First-principles data

Formula  Space group  System  Method  Remark  Highest Γ-point phonon frequency [cm^-1]  experiment
Ru₂AgCu₃  No. 38  1.5 GPa  PET-OMat-S (machine-learned potential)  without LO-TO splitting  229  -
chalcopyrite MgSiAs₂  No. 122  2 GPa  r2SCAN+D3(BJ)-ATM  without LO-TO splitting  411  -
Sr₅CaO₆  No. 12  -  rigid-ion Morse (force field)  without LO-TO splitting  479  -
SrCdSn  P63mc  -  DFT-PBEsol  without LO-TO splitting  150  -
anti-CdI2-type Ti₂O  -  [112̄0]–[11̄00] shear strain: +4.5%  GFN1-xTB (tight binding)  without LO-TO splitting  345  -
CaZn₅O₆  No. 157  -  PET-MAD-S 1.6+D3(BJ) (machine-learned potential)  without LO-TO splitting  598  -
Ca₂MgTe₃  No. 164  -  PET-OMAD-S (machine-learned potential)  without LO-TO splitting  250  -
RaMg2TeS2  Immm  on the lattice of RaMg2SeS2  DFT-PBEsol  without LO-TO splitting  343  -
KSnFI₂  No. 11  +3% (001) biaxial strain  HSE06+D3(BJ)  without LO-TO splitting  412  -
lonsdaleite Si  -  under uniaxial strain of +1% in the [0001] direction, other dimensions fixed  DFT (r2SCAN)  without LO-TO splitting  510  unstrained Si (4-layer polytype, P63/mmc): highest zone-centre phonon 516 cm⁻¹ (powder, Raman at room temperature)
Cs5ClI4  Immm  -  DFT (r2SCAN)  without LO-TO splitting  105  -
SrCaSb  No. 139  2 GPa  vdW-DF-C09  without LO-TO splitting  226  -
Y₄CuZn₂Al  No. 166  -  DFT-PBEsol  without LO-TO splitting  249  -
Ti2Mo  Cmcm  -  MACE-MPA-0 (machine-learned potential)  without LO-TO splitting  220  -
Hf₅BN₄  No. 87  -  PET-OMAD-S (machine-learned potential)  without LO-TO splitting  671  -
SnPtS₂Se₂  No. 164  +1% (0001) biaxial strain  r2SCAN+D3(BJ)  without LO-TO splitting  336  -